Computed values

| formula | space group | case | observed | functional | remark | volume [Å³ per atom] |
|---|---|---|---|---|---|---|
| Ti4BN3 | Pm-3m, no. 221 | - | - | PET-OMAD-S (machine-learned potential) | - | 9.7 |
| trigonal Se | - | -2.25% equibiaxial strain in (10-10) | unstrained Se (P3121): volume = 26.10 Å³/atom (diffraction) | vdW-DF2 | - | 30.3 |
| Hf2SiN | P63/mmc, no. 194 | - | - | DFT-r2SCAN | - | 14.7 |
| ZrPtGe | F-43m, no. 216 | external pressure of 3 GPa | ZrPtGe (Pnma) at ambient pressure: volume = 16.91 Å³/atom (295 K, diffraction) | DFT (LDA) | - | 18.6 |
| PbCd2Te3 | Imm2, no. 44 | - | - | DFT-PBEsol | - | 38.0 |
| Ga4AlP4Sb | Imm2, no. 44 | - | - | PET-MAD-S 1.6 (machine-learned potential) | - | 21.8 |
| Ta3Au | Cmmm, no. 65 | - | Ta3Au (Pm-3n): volume = 17.78 Å³/atom (diffraction) | revTPSS | - | 17.4 |
| Ni2C | Pnnm | - | - | DFT-HSE06 | - | 9.3 |
| CuSbN2 | I-42d, no. 122 | - | - | r2SCANh | - | 13.2 |
| TaFe2Rh | I4/mmm | - | - | HSEsol | doubtful: it relaxed to a cell whose proportions differ from the given one's by over 8% | 13.9 |
| B19 VPt | - | - | VPt (P4/mmm): volume = 14.08 Å³/atom (diffraction) | DFT-PBEsol | - | 13.8 |
| MoPt2-type VNi2 | - | uniaxial [001] strain of +3% | unstrained VNi2 (Immm): volume = 11.57 Å³/atom (diffraction) | r2SCAN+rVV10 | - | 11.1 |
| B3 BeTe | - | - | - | revPBE0 | - | 22.7 |
| LaGaSi | C2/m, no. 12 | - | - | DFT-r2SCAN | - | 22.4 |
| CsRbCa2Sb2 | P4mm, no. 99 | - | - | DFT-PBEsol | - | 40.7 |
| Ti2TaNbRu4 | P4/mmm, no. 123 | - | - | DFT-r2SCAN | - | 15.1 |
| Sc3InN4 | Pm-3m, no. 221 | - | - | DFT-r2SCAN | - | 11.8 |
| Er3InN | Pm-3m | - | volume = 21.25 Å³/atom (diffraction) | DFT-PBEsol | - | 21.5 |
| GaSnSb | P-3m1 | -1.5% uniaxial strain along [1-100] | - | DFT-HSE06 | - | 31.1 |
| Re5Ga | Cmmm | -3% biaxial strain in the (100) plane | - | DFT-r2SCAN | - | 14.3 |
| Au2B | Pnnm, no. 58 | - | - | r2SCAN-L | - | 15.9 |
| BeHg2STe2 | P3m1, no. 156 | - | - | DFT (LDA) | - | 26.6 |
| EuFeCoP2 | I-4m2, no. 119 | - | - | DFT-r2SCAN | - | 15.4 |
| YAlHfN2 | C2/m | - | - | r2SCAN+D3(BJ) | - | 13.8 |
| LiPbSeI | R3m, no. 160 | - | - | PET-MAD-S 1.6 (machine-learned potential) | - | 28.8 |
| TeS2 | R-3m, no. 166 | uniaxial [11-20] strain of +3.6% | - | PET-OMat-S+D3(BJ) (machine-learned potential) | - | 24.6 |
| MgCdSSe | P3m1, no. 156 | external pressure of 4 GPa | - | DFT-r2SCAN | - | 24.1 |
| CsAgC2 | P4/mmm, no. 123 | - | - | rMS-RPBEl | - | 33.5 |
| WNi6Zn | P4/mmm | +1% biaxial strain in the (001) plane | - | PET-OMat-S (machine-learned potential) | - | 11.7 |
| Be2PN3 | Cmc21, no. 36 | uniaxial [001] strain of +0.75% | - | r2SCAN+D3(BJ)-ATM | - | 7.8 |
| Cd2OTe | I-42d, no. 122 | - | - | SevenNet-l3i5 (machine-learned potential) | - | 24.7 |
| 2H-YCuO2 | P63/mmc, no. 194 | - | - | r2SCAN+D3(BJ)-ATM | - | 15.2 |